[r2SCAN+D3(BJ)] BiSb₃Se₃Te₃ [R3m, #160], -1.5% biaxial strain parallel to (001): calculated Eg (direct) = 0.204 eV
[PBE+D4] ordered Cd₀.₇₅Zn₀.₂₅Te₀.₅Se₀.₅ [Pm, #6], -0.75% biaxial strain parallel to (001): calculated Eg (direct) = 0.381 eV
[DFT-PBE] MgZn₂O₃ (magnesium zinc oxide) [Cm, #8], uniaxial strain ∥ [100]: +2.4%, transverse dimensions constant: calculated Eg (direct) = 1.433 eV [experimental value: MgZn2O3 (alloy, P63mc): band gap 3.99 eV (film, optical transmission)]
[hybrid DFT (HSE06)] ordered Bi₂S₀.₅Se₀.₅Te₂ [C2/m, #12], at 4 GPa: calculated Eg (direct) = 0.217 eV
[HSEsol] TiGeO₄ [Cmmm, #65], +1% (010) biaxial strain, out-of-plane dimension fixed: calculated Eg (direct) = 2.731 eV
[HSE06@PBE] MgCdZnO₃ (magnesium cadmium zinc oxide) [P3m1, #156], -1% biaxial strain parallel to (0001): calculated Eg (direct) = 2.741 eV
[HSE06@PBE] Mo2SeTe3 [P3m1]: calculated Eg (direct) = 1.371 eV
[DFT-PBEsol] KCdAs (potassium cadmium arsenide) [P4/nmm, #129], lattice fixed to that of KMnAs (remark: doubtful: the gap is so narrow that the bands may be crossed or inverted): calculated Eg (direct) = 0.187 eV
[HSE06@PBE] Ga3AlP3As [Cm], +1.5% biaxial strain in the (001) plane: calculated Eg (direct) = 1.915 eV
[DFT-PBE] ordered In₀.₇₅Al₀.₂₅N [P3m1, #156]: calculated Eg (direct) = 0.186 eV
[HSEsol] Zn₂SnHfO₆ (zinc tin hafnium oxide) [R3, #146]: calculated Eg (direct) = 4.168 eV
[hybrid DFT (HSE06)] Sc₂Ge₂S₅ [P3̄m1, #164]: calculated Eg (direct) = 1.358 eV
[DFT-PBEsol] SnSSe [I2₁2₁2₁, #24]: calculated Eg (direct) = 1.484 eV
[DFT (LDA)] ordered In₀.₇₅Ga₀.₂₅P [P4̄3m, #215]: calculated Eg (direct) = 0.808 eV [experimental value: In0.75Ga0.25P (P63mc): band gap 1.6 eV (nanostructure, 10 K, photoluminescence assigned to band-to-band emission)]
[DFT (r2SCAN)] BaZrO₂Se [P4/mmm, #123], at 10 GPa: calculated Eg (direct) = 2.346 eV
[optB88-vdW] HfSiO₄ (hafnium(IV) silicate) [Fmmm, #69]: calculated Eg (direct) = 4.112 eV
[DFT-PBE] Mg₂ZrSiO₆ [R3, #146]: calculated Eg (direct) = 4.694 eV
[GW (G0W0@PBE)] BaSrSnTiO₆ [Pmm2, #25]: calculated Eg (direct) = 4.989 eV
[WC] CsPbClI₂ [Pmmm, #47], at 2 GPa: calculated Eg (direct) = 2.342 eV
[GLLB-SC] ordered In₀.₅Ga₀.₅N [P4̄m2, #115], uniaxial strain ε = +2% along [100]: calculated Eg (direct) = 0.765 eV [experimental value: In0.5Ga0.5N (alloy, wurtzite, P63mc): band gap 1.75 eV (film, 295 K, optical absorption)]
[DFT-PBE] Sn₃Se₅S, atomically thin sheet, in-plane εxx = εyy = +2%: calculated Eg (direct) = 1.235 eV
[DFT-PBE] Ga2AlN3 [Cm]: calculated Eg (direct) = 2.381 eV [experimental value: Ga2AlN3 (alloy, P63mc): band gap 4.09 eV (film, photoluminescence peak)]
[hybrid DFT (HSE06)] Pb2ZrTiO6 [P4/mmm], started as P4/mmm: calculated Eg (direct) = 2.887 eV
[HSE06@PBE] Y₃Ge₆N₁₁ [P4bm, #100]: calculated Eg (direct) = 4.215 eV
[rVV10] SnO (tin(II) oxide) [Pmn2₁, #31]: calculated Eg (direct) = 2.071 eV [experimental value: SnO (P4/nmm): smallest direct gap 2.5 eV]
[hybrid DFT (HSE06)] GeSi3O8 [Immm]: calculated Eg (direct) = 6.011 eV
[PBE0@PBE] CaHfO₂Se [Amm2, #38], at 10 GPa: calculated Eg (direct) = 4.582 eV
[DFT (r2SCAN)] cubic lanthanum scandium oxide: calculated Eg (direct) = 3.269 eV [experimental value: LaScO3 (Pnma): band gap 6.0 eV (onset of optical conductivity)]
[hybrid DFT (HSE06)] ordered KTa₀.₅Nb₀.₅O₃ [P4/mmm, #123]: calculated Eg (direct) = 3.313 eV
[rSCAN] TlAlF4 [I4/mcm]: calculated Eg (direct) = 4.603 eV
[mBJ] β-quartz silicon(IV) oxide: calculated Eg (direct) = 8.580 eV [experimental value: SiO2 (P42/mnm): optical gap 8.75 eV (single crystal, 290 K, optical absorption threshold)]
[DFT (r2SCAN)] ordered Hf₀.₅Zr₀.₂₅Ti₀.₂₅O₂ [Pmm2, #25]: calculated Eg (direct) = 2.714 eV